DFT results

At the r2SCAN+rVV10 level, a Pb substitutional on Zr (Pb_Zr) in cubic N4 Ti3 Zr1 (#221) (1-in-4 replacement) (remark: doubtful: it includes the strain energy of another functional's geometry) shows a substitutional energy of 8.92 eV.
According to r2SCAN+rVV10, Ti substituting for Bi (next to 1 Se and 5 Te) in Bi3SbSeTe5 (P1) (1 in 9) (remark: doubtful: it includes the strain energy of another functional's geometry) has a substitutional energy of -1.29 eV.
At the PBE+D3 level, a freestanding sheet of trigonal Al2 Ge1 I2 Pb1 (#156) (1 layer thick) (remark: doubtful) shows a vacuum work function of 3.82 eV.
According to DFT-PBE, a neutral Se-on-W antisite (Se_W) (site 1 of 2) in orthorhombic Mo1 Se8 Ta1 W2 (#25) (24-atom supercell, elemental reference states) (remark: doubtful: it includes the strain energy of another functional's geometry) has a defect formation energy of 3.97 eV.
According to MACE-MPA-0 (machine-learned potential), orthorhombic Li1 N1 O2 (#44) has a volume per atom of 10.7 Å^3/atom.
At the DFT-PBE level, the (001) surface of MgCuAs (P4/nmm) (18.7 Å film) (remark: doubtful: it includes the strain energy of another functional's geometry) shows a γ_surf of 0.54 J/m^2.
According to DFT-PBE, tetragonal Cu1 O1 (#131) has a volume per atom of 11.2 Å^3/atom. Measurements on Cu1 O1 (C2/c) find a volume of 9.85 Å³/atom (diffraction).
According to DFT-r2SCAN, orthorhombic Mo1 Nb1(010) (#65) (9.1 Å thick film) has a γ_surf of 2.64 J/m^2.